BiF3 (space group Pnma), +2% biaxial strain in the (001) plane by PET-OMAD-S+D3(BJ) (machine-learned potential) => strain-induced change in total energy 4.814 meV per atom, mean biaxial stress (tension positive) 2.884 GPa
Cs2TlBiBr6 (space group Fm-3m), -0.75% biaxial strain in the (001) plane by PBE => volume 43.6 Å3/atom
GaFeO3 (space group R-3) by LDA => magnetization M 0.00 μ_B/atom [measured: GaFeO3 (orthorhombic Pc2_1n, Pna21): saturation moment per atom 0.09 μB (ceramic, 5 K, vibrating sample magnetometry)]
AlLaFe2O6 (space group R3) by PBE => magnetization M 0.00 μ_B/atom
Zn2SSe (space group P-4m2) by r²SCAN => computed smallest direct gap 2.166 eV
AuGaSSe (space group P-6m2) by PBE+D3(BJ) => ΔEf -0.10 eV per atom
delafossite CuInO2 (space group R-3m) by PET-OMat-S (machine-learned potential) (remark: without LO-TO splitting) => highest Γ-point phonon frequency 627 1/cm [measured: highest zone-centre phonon 678 cm⁻¹ (3-layer polytype, powder, Raman)]
fluorite-type niobium dihydride (space group Fm-3m) by PBE => density ρ 6.694 g/cm^3, ⟨dNN⟩ 1.970 Å, length of lattice vector a 4.550 Å, average distance from the Nb site to its 8 nearest neighbors 1.970 Å [measured: a = 4.56 Å (fluorite)]